{"formula": "Be2HCl3", "sg": "Cmcm", "xc": "hybrid DFT (HSE06)", "calculated minimum direct energy gap [eV]": 7.19}
{"formula": "Cs3SbO4", "sg": "P-43m", "xc": "DFT (r2SCAN)", "E_form [eV per atom]": -1.62}
{"formula": "Be4In3Al5S16", "sg": "Pm", "xc": "DFT (r2SCAN)", "calculated minimum direct energy gap [eV]": 2.45}
{"formula": "tetragonal CrMnSb", "sg": "#131", "xc": "DFT (r2SCAN)", "atomic volume [Å³/atom]": 21.7}
{"formula": "gamma-Cd(OH)2", "xc": "r2SCAN+D4", "E_form [eV per atom]": -1.19, "experiment": "Cd(OH)2 (P-3m1): formation enthalpy = -560.7 kJ/mol (298 K, precipitate)"}
{"formula": "CeAl2Si2", "sg": "P-3m1", "xc": "DFT (r2SCAN)", "ρ [g/cc]": 3.92, "formation energy ΔEcp relative to the most competing phases [meV/atom]": -1, "cohesive energy of the solid [eV per atom]": 4.52, "density of states at the Fermi level [per eV per atom]": 0.47}
{"formula": "Cs2AgF5", "sg": "P4/mmm", "xc": "hybrid DFT (HSE06)", "calculated band gap [eV]": 0.00}
{"formula": "cubic LiNiCuSn", "sg": "#216", "xc": "a learned potential, on a structure that the potential relaxed and DFT didn't", "V_MLIP (MLIP-relaxed geometry, not DFT-relaxed) [Å³/atom]": 13.74, "ΔEf with both energy and relaxation from an ML potential instead of DFT [eV per atom]": -0.248, "ML-potential decomposition energy (negative if stable, structure relaxed by the potential and not by DFT) [meV/atom]": 40}
{"formula": "Li2PaAs2", "sg": "P-3m1", "xc": "DFT (r2SCAN)", "E_form [eV per atom]": -1.02}
{"formula": "orthorhombic LiAuF4", "sg": "#70", "xc": "r2SCAN+U", "atomic volume [Å³/atom]": 13.8, "experiment": "LiAuF4 (C2/c): volume = 12.22 Å³/atom (diffraction)"}
{"formula": "rhombohedral Co3V2O8", "sg": "#166", "xc": "PBE+U", "calculated band gap [eV]": 1.96}
{"formula": "scheelite-type TbAsO4", "xc": "DFT-PBE", "E_form [eV per atom]": -2.35}